Compound	Symmetry	System	Functional	Theoretical band gap [eV]	lab value
CaMoO2S	No. 123	-	GGA-PBE	0.00	-
PbZnSSe	No. 156	-	PBE+U	0.93	-
chalcopyrite MgSiN2	I-42d	-	PBE0@PBE	5.44	MgSiN2 (wurtzite-type superstructure, orthorhombic, Pna21): band gap 5.6 eV (powder, X-ray absorption and emission spectroscopy)
MgZnO2	No. 156	-	GW (G0W0@PBE)	3.41	Mg0.5Zn0.5O (alloy): band gap 4.5 eV (film, metastable solid solution)
CsTlBr3	Fm-3m	on the lattice of CsTlCl3	HSE	0.00	-
TaAsO	P21/c	-	AM05	0.00	-
KBiTi2O6	No. 38	at 8 GPa	GGA-PBEsol	2.38	K0.5Bi0.5TiO3 (alloy, P4mm) at ambient pressure: optical gap 3.01 eV (ceramic, direct, UV-visible)
Fe4CoNi3	No. 99	(100) in-plane biaxial strain of +1.2%	revPBE	0.00	-
TiWIrCu	No. 99	-	LAK	0.00	-
BeO	F-43m	+1.6% biaxial strain in the (111) plane, other dimensions held	PBE0@PBE	9.24	unstrained BeO (wurtzite, P63mc): band gap 10.6 eV
Pb2SSe	-	two-dimensional crystal, +0.5% in-plane biaxial strain	vdW-DF-cx	1.36	-
wurtzite LiF	No. 186	-	HSE06@PBE	9.87	LiF (Fm-3m): band gap 13.6 eV (direct, at zone centre)